formula & symmetry & system & functional & remark & result & expt. \\
\hline
lead iodide(001) & P4$_2$/mnm & t$_{film}$ = 7.1 Å & PBE & - & ionization energy 5.69 eV & - \\
alpha-tungsten disilicide(001) & - & t$_{film}$ = 15.6 Å & PBEsol & - & surface energy σ 2.82 J/m^2 & - \\
TaVTe5Se3 & P1 & - & PBEsol & - & average DOS within approximately ±0.4 eV of the Fermi level 0.353 states/eV per atom; spin polarization near E$_F$ -1.69 %; highest spin magnetic moment among all atomic sites 0.556 Bohr magnetons & - \\
chalcopyrite silver gallium sulfide & I$\bar{4}$2d & Ga-site Ge ($\mathrm{Ge_{Ga}}$), sublattice concentration 1/8 & PET-OMat-S (machine-learned potential) & - & substitution energy 1.62 eV & - \\
Pt$_4$S$_4$Te$_3$Se & - & isolated sheet & PBEsol & doubtful & ionization energy 6.23 eV & - \\
TiNbGe$_4$ (titanium niobium germanide) & F222 & - & PBE & - & average DOS within approximately ±0.2 eV of the Fermi level 0.363 states/eV per atom & - \\
hcp Cd & P63/mmc & (0001) surface, 7.9 Å film & RPBE & doubtful & average DOS within approximately ±0.2 eV of the Fermi level 0.348 states/eV per atom & - \\
HfZr2TiSi8 & Cm & neutral Zr vacancy (site 2 of 2), 36-atom cell, from the pure elements & LDA & doubtful: it includes the strain energy of another functional's geometry & formation energy E$_f$ 3.82 eV & - \\
bcc tantalum(001) & - & t$_{film}$ = 6.6 Å & PBEsol & - & mean nearest-neighbour distance 2.763 Å; slab thickness between the outermost nuclei 4.648 Å; minimum interatomic distance 2.763 Å & - \\
ordered Sn$_{0.75}$Si$_{0.25}$O$_2$ & C2/m & neutral vacant Sn site ($\mathrm{Vac_{Sn}}$) (site 2 of 2), supercell of 36 atoms & PBE & - & total magnetic moment per cell 3.961 Bohr magnetons; highest spin magnetic moment among all atomic sites 0.501 Bohr magnetons & - \\
hexagonal-diamond Ge & P63/mmc & (0001) surface, 10.0 Å film, hydrogen-capped & rSCAN & - & computed E$_g$ 0.35 eV & - \\
AlIn$_4$P$_2$As$_3$(100) & C2 & t$_{film}$ = 9.4 Å & PET-OMAD-S (machine-learned potential) & - & surface energy σ 0.83 J/m^2 & - \\
HfTa$_2$C$_3$ (hafnium tantalum carbide) & P$\bar{3}$m1 & (10$\bar{1}$0)-oriented surface, t$_{film}$ = 11.0 Å & PBEsol & - & surface energy σ 4.09 J/m^2 & - \\
AgInS2 & Pna21 & (010) surface, 8.2 Å film & r²SCAN & - & computed lowest direct bandgap 1.647 eV & bulk AgInS2 (Pna21): band gap = 1.98 eV (300 K, polarized electroreflectance) \\
NiCoGeSi & Pmm2 & - & r²SCAN & - & lattice parameter along the a axis 2.984 Å; b-axis lattice constant 3.357 Å; c lattice constant 4.747 Å; mass density 7.626 g/cm^3; mean nearest-neighbour distance 2.349 Å; minimum interatomic distance 2.330 Å & - \\
fcc copper(111) & - & t$_{film}$ = 12.3 Å & PBE & - & work function 4.78 eV & work function = 4.95 eV (fcc, (111) face) \\
hcp Ni & P63/mmc & (10-10) surface, 16.9 Å film & r²SCAN & - & average DOS within approximately ±0.2 eV of the Fermi level 1.519 states/eV per atom; spin polarization near E$_F$ -80.18 %; highest spin magnetic moment among all atomic sites 0.896 Bohr magnetons & - \\
rock-salt rubidium fluoride & - & neutral vacant F site ($\mathrm{Vac_{F}}$), Rb-rich environment, 32 atoms per supercell & LDA & doubtful: it includes the strain energy of another functional's geometry & formation energy E$_f$ 0.42 eV & - \\
antiferrodistortive strontium titanate(100) & - & t$_{film}$ = 5.4 Å & LDA & - & mean nearest-neighbour distance 1.938 Å; slab thickness between the outermost nuclei 4.588 Å; minimum interatomic distance 1.755 Å & - \\
Hg3ZnS2Te2 & Cm & - & Stillinger-Weber (force field) & - & VRH shear modulus G 19.71 GPa; aggregate Young's modulus Y (VRH) 53.34 GPa; highest zone-center phonon frequency of the computed cell 408.5 cm^-1; ν$_{VRH}$ 0.353; polycrystalline P-wave velocity 3.421 km/s; polycrystalline transverse sound velocity 1.630 km/s & - \\
polar orthorhombic hafnium oxide & Pca2$_1$ & - & PBE0@PBE & - & computed lowest direct bandgap 7.218 eV & HfO2 (monoclinic, P21/c): smallest direct gap = 5.61 eV (powder, 300 K, diffuse reflectance) \\
NiClI & R3m & sheet, 2 layers & LDA & - & energy of cleavage 0.23 J/m^2 & - \\
Fe$_5$Co$_2$Pt$_2$Ni intermetallic & P2/m & - & PBEsol & doubtful & net magnetization 1.80 μB/atom & - \\
beta-gallium oxide(100) & - & t$_{film}$ = 17.9 Å & HSE06@PBE & - & electron affinity χ 4.38 eV & electron affinity = 4 eV (single crystal, (100) face, photoemission spectroscopy) \\